* La2Au4Zn2GaSn (space group C222): HSE03 mean density of states in a window of roughly ±0.2 eV centred on EF 0.495 states/eV per atom
* VTi₂C (space group P6₃/mmc): vdW-DF-cx mean density of states in a window of roughly ±0.2 eV centred on EF 1.082 states/eV per atom
* B2 TiAl (space group Pm-3m): HSEsol mean density of states in a window of roughly ±0.2 eV centred on EF 0.562 states/eV per atom, average electron speed at the Fermi level 5.111 10⁵ m/s
* C15 V₂Ta: DFT (r2SCAN) mean density of states in a window of roughly ±0.2 eV centred on EF 1.588 states/eV per atom, direction-averaged Drude plasma frequency 3.212 eV, ρ0λ averaged over transport directions 8.810 10⁻¹⁶ Ω m²
* RhYC₂ (space group Amm2), -1% [010] uniaxial strain: OFR2 mean density of states in a window of roughly ±0.2 eV centred on EF 0.200 states/eV per atom, strain-induced change in total energy 0.923 meV atom⁻¹, uniaxial stress σ (positive in tension) -2.138 GPa
* Mn₃LiS₄F₂ (space group P3̄m1), +1% [112̄0] uniaxial strain: DFT (r2SCAN) mean density of states in a window of roughly ±0.2 eV centred on EF 0.259 states/eV per atom, spin polarization near EF 95.53 %, highest spin moment of any atom 4.157 μB
* hexagonal FeGe, (101̄0)-plane biaxial strain: +3%: DFT (PBEsol) mean density of states in a window of roughly ±0.2 eV centred on EF 0.800 states/eV per atom, spin polarization near EF -53.43 %, highest spin moment of any atom 1.641 μB, strain-induced change in total energy 20.84 meV atom⁻¹, avg. in-plane stress (+ = tension) 7.797 GPa [experiment: unstrained FeGe (P6/mmm): ordered moment 1.6 μB (single crystal, for Fe, 4.2 K, single-crystal neutron diffraction)]
* CrAsSiO (space group P4/nmm): DFT-LDA (remark: doubtful) mean density of states in a window of roughly ±0.2 eV centred on EF 0.307 states/eV per atom